Computed values

Nb6AlGa [Pm-3], neutral Al_Ga, 32-atom supercell, referenced to the pure elements
functional: AM05
remark: doubtful: it includes the strain energy of another functional's geometry
defect formation energy: 0.12 eV

beta-ZrSi, neutral V_Zr, Zr-rich limit, 28-atom supercell
functional: PET-MAD-S 1.6 (machine-learned potential)
defect formation energy: 3.80 eV

BN [Fmm2], neutral V_B, supercell of 24 atoms
functional: r2SCAN+rVV10
net spin moment of the cell: 3 μB
largest spin moment on one atom: 0.618 μB

HfTi3Si2Ge2 [Pm]
functional: rev-vdW-DF2
remark: doubtful: the average over energy may be far from the value at the Fermi level itself, and can even change the other way
density of states within about 0.4 eV of the Fermi level: 0.479 states/eV per atom

cuprite-type Ag2O [Pn-3m], neutral Ag vacancy, 48-atom cell, Ag-rich
functional: PET-OMAD-S (machine-learned potential)
defect formation energy: 0.29 eV

ZrTiO4 [I41/a]
functional: PET-MAD-S 1.6 (machine-learned potential)
remark: doubtful: the cell and its end members may not have kept one structure
energy of mixing from ZrO2 and TiO2 in the P42/nmc structure: -62.42 meV/atom

Ge3Si3N8 [R3], neutral Ge_Si, 28-atom supercell, referenced to the pure elements
functional: MACE-MPA-0 (machine-learned potential)
defect formation energy: 2.26 eV

Zn3STe2 [Cm], (010)-oriented surface, 12.6 Å thick layer
functional: PBE
mean distance to the nearest neighbour: 2.463 Å
distance between the film's outermost nuclei: 11.48 Å
shortest distance between two atoms: 2.310 Å

Cd5S3Se2 [R3m], Cl substituting for S (site 1 of 3), 16.7% Cl
functional: r2SCAN
theoretical widest gap near the Fermi level: 0.402 eV
theoretical gap between filled and empty levels: 0.000 eV

Fe2RhCo [Cmcm], (001)-oriented surface, 6.2 Å thick layer
functional: PBE
net moment: 2.16 μB/atom

MoW3S8 [Imm2], neutral V_S (site 1 of 4), supercell of 24 atoms
functional: PBE+D3(BJ)
mean outward shift of the defect site's first shell of neighbours: -0.043 Å
largest shift of a host atom: 0.051 Å

orthorhombic tridymite (SiO2) [C2221], (110) surface, 4.4 Å film
functional: PBE
ionization energy: 8.33 eV
experiment: SiO2 (amorphous): ionisation energy 9.4 eV

Ag
functional: LDA
volume: 16.1 Å³/atom
experiment: volume 16.87 Å³/atom (diffraction)

B2Nb2SO7 [Cm]
functional: MACE-MPA-0 (machine-learned potential)
bulk modulus: 127 GPa

Al3In5N4P4 [Cm]
functional: LDA
density of states within about 0.4 eV of the Fermi level: 0.095 states/eV per atom
energy of mixing from Al2NP and In2NP in the R3m structure: -9.216 meV/atom

Ba2TiSnO6 [Amm2], neutral Sn_Ti, supercell of 40 atoms
functional: PBEsol
mean outward shift of the defect site's first shell of neighbours: 0.102 Å
largest shift of a host atom: 0.132 Å

GaSb [P3m1], Si_Ga, substituted fraction x = 1/18
functional: PBE
remark: doubtful: it includes the strain energy of another functional's geometry
substitution energy: 0.97 eV

Pd3IrPt2Ge3 [Pm]
functional: PET-OMat-S (machine-learned potential)
transverse speed of sound in a polycrystal: 1.798 km/s
elastic Debye temperature: 242.0 K

ThAl2 [P6/mmm], (11-20) surface, 8.8 Å film
functional: r2SCAN
mean distance to the nearest neighbour: 2.801 Å
distance between the film's outermost nuclei: 6.808 Å
shortest distance between two atoms: 2.555 Å

ZrTiGe2 [Amm2]
functional: PBE
lattice constant a: 7.553 Å
lattice constant b: 3.861 Å
lattice constant c: 4.890 Å
density: 6.623 g/cm³
mean distance to the nearest neighbour: 2.670 Å
shortest distance between two atoms: 2.634 Å

Rb2NaAgTi2O6 [C2]
functional: PBEsol
remark: doubtful
hole mass (harmonic mean over directions): 4.087 m_e

Au5CuSn6 [P-3m1]
functional: PBEsol
lattice constant a: 4.303 Å
lattice constant c: 16.30 Å

rocksalt SrS [Fm-3m], (001)-oriented surface, 9.0 Å thick layer
functional: HSE06@PBE
electron affinity: 1.62 eV

Rb2MnS2 [Ibam], neutral V_Mn, 30-atom supercell, referenced to the pure elements
functional: r2SCAN
remark: not the ground state
defect formation energy: 2.88 eV